DFT results

crystal; symmetry; system; theory; mean atomic volume [Å3/atom]; measured
ScPdAg; I4mm; -; PET-OMat-S (machine-learned potential); 18; -
ZrNiCuSi2; I-4m2; -2.4% [100] uniaxial strain; r2SCAN; 14; -
Ti2Fe; Cmcm; -; PBEsol; 14; -
Ca2MgTe3; P-3m1; -; SCAN; 30; -
m-ZrO2; -; -; PBEsol; 12; volume 11.73 Å³/atom (298 K, diffraction)
In8PAs5Sb2; R3m; -; PET-OMAD-S+D3(BJ) (machine-learned potential); 28; -
MgZnSn2As4; I-4; -; rev-vdW-DF2; 27; -
YbPt2Si2; I4/mmm; -; N12; 16; -